Simulation summary

[rVV10] BrKO₃ in R3m, +4.5% shear strain between [0001] and [11-20]: directional harmonic mean hole mass ⟨1/mh*⟩⁻¹ = 1.410 m0
[HSE03] CuInO₆Sn₂ in Pmm2: max. atomic spin moment ms = 0.069 Bohr magnetons
[MACE-MPA-0 (machine-learned potential)] NiPd₂PtSi₄ in P4mm: mean atomic volume = 13.7 Å3/atom
[PET-OMAD-S (machine-learned potential)] Cd₅Se₄Te in I4̄m2: B0 = 49 GPa
[LDA] Ta2Se in P4/nmm: electronic DOS in a window of about ±0.2 eV centered on the Fermi energy = 0.537 states/eV per atom
[PBE] Mo₂N₅Ti₂Zr in C2/m, -3% biaxial strain in the (001) plane, other dimensions held: electronic DOS in a window of about ±0.2 eV centered on the Fermi energy = 0.433 states/eV per atom, strain energy Es = 44.77 meV atom⁻¹, average in-plane normal stress (+ tensile, − compressive) = -24.51 GPa
[PBE+D3(BJ)] C₃GeSi₃Sn in Pmm2, +3% uniaxial strain along [100], other dimensions held: electronic DOS in a window of about ±0.2 eV centered on the Fermi energy = 0.149 states/eV per atom
[AM05] CaCu₂S₂ in I4/mmm: isotropic shear modulus μ (Hill approximation) = 19.71 GPa, VRH Young's modulus = 54.80 GPa, C11 = 153.5 GPa, C12 = 35.97 GPa, C13 = 53.21 GPa
[PBE+D3(BJ)] Cd2HgBr3I3 in I-4m2, at 1 GPa: ΔV/V = -4.684 %
[PBEsol] Al₃Rh in P4/mmm: electronic DOS in a window of about ±0.2 eV centered on the Fermi energy = 0.387 states/eV per atom
[r2SCAN] Ge5SiN8 in R-3m: directional harmonic mean hole mass ⟨1/mh*⟩⁻¹ = 0.771 m0
[PBEsol] AuGeLu in P6₃mc: mean atomic volume = 19.6 Å3/atom; vs experiment: volume = 19.68 Å³/atom (diffraction)
[HSE06@PBE] cristobalite-type AsBO₄ in I4̄, -3% biaxial strain in the (001) plane: calculated Eg = 6.38 eV
[r2SCAN] MoCoSi4 in R-3m, at 1.5 GPa: electronic DOS in a window of about ±0.2 eV centered on the Fermi energy = 0.344 states/eV per atom
[GW (G0W0 from PBEsol)] SnGe3O8 in P2: calculated smallest valence-to-conduction band gap at the same k-point = 3.389 eV
[SevenNet-l3i5 (machine-learned potential)] Ge₃Se₄Sn in Pm (remark: doubtful: it includes the strain energy of another functional's geometry): E_f = -0.27 eV/atom
[PBE] Ca₂LuO₆Ta in P4/mmm (remark: doubtful): mean atomic volume = 13.8 Å3/atom
[PBE+D3(BJ)] TaNbO2S2 in Cm, +2.4% biaxial strain in the (100) plane, other dimensions held: mean distance to the closest neighbouring atom = 2.206 Å, min. Ta–1NN distance = 2.047 Å, longest Ta–neighbour distance in the first coordination sphere = 2.147 Å
[PET-MAD-S 1.6 (machine-learned potential)] InBSeF4 in F-43m: mean atomic volume = 13.4 Å3/atom
[PBE] HfO₈Ti₃ in C2/m: ⟨dNN⟩ (Ti site, 6-fold coordination) = 1.984 Å
[PBEsol] W2Se3S, sheet, +2.4% biaxial strain in its plane: me* = 0.30 m0
[SevenNet-l3i5 (machine-learned potential)] CdCuO₆Zn₄ in Cm: isotropic shear modulus μ (Hill approximation) = 26.55 GPa, VRH Young's modulus = 73.98 GPa, Hill-averaged Poisson ratio = 0.393, polycrystalline longitudinal sound velocity = 5.162 km/s, transverse wave speed cT in a polycrystalline solid = 2.166 km/s, Debye characteristic temperature from elastic data = 309.8 K
[PBEsol] half-Heusler AsLiZn in F4̄3m: mean atomic volume = 17.0 Å3/atom
[PBE] O₁₀Sn₃Ti₂ in P4̄2₁m: me* = 0.38 m0